Calculated properties

Calculations on VRh in No. 63 with LDA (VWN) yield a density of states within about 0.4 eV of the Fermi level of 0.991 states/eV per atom.

With PBEsol, we obtain for hcp cobalt (under +3% shear between [1-100] and [0001]) (remark: without LO-TO splitting) a top optical phonon of 270 cm-1.

With PBEsol, we obtain for Mg3SSe2 in No. 156 a volume of 24.9 Å³/atom.

Calculations on Lu2TeS in No. 160 with HSE06 yield a bulk modulus of 85 GPa.

With LAK, we obtain for HfRh6Ga in No. 123 (remark: doubtful: it includes the strain energy of another functional's geometry) an energy of formation of -0.51 eV/atom.

Calculations on In2GeS in No. 166 with LDA yield a volume of 21.3 Å³/atom.

In the lab, TiAl2 (Cmmm) shows a volume of 16.09 Å³/atom (diffraction). With PBEsol, we obtain for TiAl2 in No. 180 a volume of 16.5 Å³/atom.

Calculations on sodium lutetium sulfide (NaLuS2) in No. 166 ((0001) in-plane biaxial strain of -1.5%) with r2SCAN (remark: without LO-TO splitting) yield a top optical phonon of 298 cm-1.